Simulation summary

| crystal | symmetry | system | lab value | functional | remark | result |
|---|---|---|---|---|---|---|
| Hf2PTe2 | C2/m | - | - | rVV10 | - | volume per atom 25.4 Å³/atom |
| Cd₄SnGeO₈ | C2/m | +1.5% biaxial strain in the (010) plane | - | HSE12 | - | volume per atom 13.4 Å³/atom |
| Cs₂Pb₂Br₃Cl₃ | Cm | - | - | DFT-r2SCAN | - | volume per atom 36.5 Å³/atom |
| Mn₆N | P3̄1m | -1.6% biaxial strain in the (0001) plane | - | DFT-PBEsol | - | electronic DOS in a window of about ±0.2 eV centered on the Fermi energy 1.047 states/eV per atom; strain energy E_s 8.821 meV per atom; average in-plane stress (σ_xx + σ_yy)/2 (tensile > 0) -9.338 GPa |
| VHf₂MoC₄ | Pmmm | - | - | mBEEF | - | electronic DOS in a window of about ±0.2 eV centered on the Fermi energy 0.423 states/eV per atom |
| SrLiCu2 | R-3m | - | - | DFT-r2SCAN | - | volume per atom 21.2 Å³/atom |
| BAl₃P₃As | Pmm2 | - | - | LDA+SOC | - | calculated band gap 0.68 eV |
| Sr₄CaO₅ | I4/m | - | - | DFT-r2SCAN | doubtful | electron effective mass 0.53 m_e |
| Cd₅HgS₆ | P3m1 | - | - | DFT-PBEsol | without LO-TO splitting | highest Γ-point phonon frequency 294 cm-1 |
| Hf₂NbVN₂ | Pm | - | - | rMS-RPBEl | doubtful: it includes the strain energy of another functional's geometry | formation energy -0.97 eV per atom |
| h-boron nitride | - | +1.2% biaxial strain in the (0001) plane | unstrained BN (P63/mmc): volume = 9.04 Å³/atom (diffraction) | DFT (LDA) | - | volume per atom 8.7 Å³/atom |
| CdAlB4 | Immm | - | - | DFT-PBEsol | - | room-temperature resistivity 5.8 μΩ-cm |
| PbCd₃S₄ | Cm | +2% biaxial strain in the (100) plane | - | r²SCANh | - | calculated band gap 1.82 eV |
| Ca3InO | Pm-3m | - | - | DFT-PBEsol | - | formation energy -1.47 eV per atom |
| Ag2In2SeS3 | Pm | - | - | DFT-PBEsol | - | bulk modulus K 55 GPa |
| Mg₂Cd₃Se₅ | R3m | - | - | DFT-r2SCAN | - | calculated lowest direct band-gap energy E_dir 1.622 eV |
| Ba4SiGeO8 | Pmn21 | - | - | r²SCAN-L | doubtful: it includes the strain energy of another functional's geometry | Ba₂SiO₄–Ba₂GeO₄ mixing energy (Pnma endmembers as reference) 3.209 meV per atom |
| TiV₃C₂P₂ | P3m1 | - | - | r²SCAN+SOC | - | volume per atom 11.4 Å³/atom |
| CaLa2Li3 | P4/mmm | - | - | DFT-r2SCAN | - | volume per atom 30.4 Å³/atom |
| Sr₃Hf₂PbO₉ | P3̄m1 | - | - | DFT-PBEsol | doubtful | m_h* (harmonic average over directions) 1.219 m_e |
| Te4Bi3AsSe2 | Cm | - | - | r²SCAN+D3(BJ) | - | m_h* (harmonic average over directions) 0.347 m_e |
| Sr₂MoWO₈ | I4̄ | - | - | WC | - | m_h* (harmonic average over directions) 2.474 m_e |
| Sc₆SiGeC₂ | Fm3̄m | - | - | DFT (LDA) | doubtful: it includes the strain energy of another functional's geometry | Sc₃SiC–Sc₃GeC mixing energy (Pm3̄m endmembers as reference) 0.006 meV per atom |
| Nb5In | P-62m | - | - | DFT-PBEsol | - | electronic DOS in a window of about ±0.2 eV centered on the Fermi energy 1.284 states/eV per atom; direction-averaged Drude plasma frequency 3.940 eV; free-carrier plasma energy in the ab plane 4.052 eV; Drude ħω_p (c-axis component) 3.706 eV; direction-averaged ρλ 9.842 10⁻¹⁶ Ω m²; resistivity–mean free path product in the basal plane 10.15 10⁻¹⁶ Ω m² |
| Ga8P3As4Sb | Pm | - | - | DFT-HSE06 | - | volume per atom 22.6 Å³/atom |
| Ga3In2Bi5 | I-4m2 | +2.4% biaxial strain in the (100) plane, other dimensions held | - | DFT-HSE06 | - | electronic DOS in a window of about ±0.2 eV centered on the Fermi energy 0.058 states/eV per atom; strain energy E_s 11.01 meV per atom; average in-plane stress (σ_xx + σ_yy)/2 (tensile > 0) 2.006 GPa |
| CN₂OS₂ | P2₁2₁2₁ | - | - | rVV10 | - | electron effective mass 2.34 m_e |
| Fe3Ge | Pm-3m | -3% uniaxial strain along [111], other dimensions held | unstrained Fe3Ge (cubic L1_2 (ε1), Pm-3m): saturation moment per atom = 1.65 μB (0 K) | DFT-HSE06 | - | net magnetization 2.12 μB per atom |
| Rb₂LuGaCl₆ | R3̄ | - | - | PET-OMAD-S (machine-learned potential) | - | formation energy -1.77 eV per atom |
| Cs₂RbMg₃H₉ | R3̄m | -3% uniaxial strain along [11-20] | - | DFT-r2SCAN | - | strain energy E_s 2.252 meV per atom; tension-positive uniaxial stress -1.518 GPa |
| NbAl5 | Cm | - | - | SevenNet-l3i5 (machine-learned potential) | without LO-TO splitting | highest Γ-point phonon frequency 337 cm-1 |
| KRbH₂I₄ | I422 | - | - | HISS | - | calculated band gap 5.09 eV |